[DFT (PBEsol)] Fe₂GeO₅ in Cmcm: average volume per atom = 10.8 Å³ per atom
[r2SCAN meta-GGA] CoPSe in Pbca: average volume per atom = 14.7 Å³ per atom
[r2SCAN meta-GGA] TaNb3Ir2Al6 in P3m1: average volume per atom = 15.4 Å³ per atom
[HSE06 hybrid DFT] Hg₃ZrSe₂Br₆ in P2₁/c: average volume per atom = 32.2 Å³ per atom; vs experiment: volume = 29.88 Å³/atom (diffraction)
[rVV10] NbFeS5 in P21/m: average volume per atom = 18.5 Å³ per atom
[optB86b-vdW] Ru in R-3m: average volume per atom = 13.6 Å³ per atom; vs experiment: Ru (P63/mmc): volume = 13.55 Å³/atom (diffraction)
[DFT (PBEsol)] Y₂GaSn₂ in C2/m: average volume per atom = 24.7 Å³ per atom
[SevenNet-0 (machine-learned potential)] Ni2Cu3 in C2/m: average volume per atom = 11.3 Å³ per atom
[DFT (PBEsol)] Y₄CNS₂ in P2/m: average volume per atom = 17.7 Å³ per atom
[r2SCAN meta-GGA] Ta₂Te₃ in P2₁/m: average volume per atom = 27.7 Å³ per atom; vs experiment: Ta2Te3 (C2/m): volume = 25.83 Å³/atom (diffraction)
[DFT (PBEsol)] SrFeRhAs₂ in I4̄m2: average volume per atom = 18.5 Å³ per atom
[WC] PoSe₃ in Im3̄m: average volume per atom = 26.1 Å³ per atom
[DFT (PBEsol)] InGaB₃Sb₅ in Cm: average volume per atom = 22.4 Å³ per atom
[r2SCAN meta-GGA] V₄InGaC₂ in P6̄m2: average volume per atom = 12.5 Å³ per atom
[r2SCAN meta-GGA] Cu₂Al in I4₁/amd: average volume per atom = 12.4 Å³ per atom
[r2SCAN+SOC] YF₃ in P3̄c1: average volume per atom = 11.5 Å³ per atom; vs experiment: YF3 (Pnma): volume = 11.95 Å³/atom (diffraction)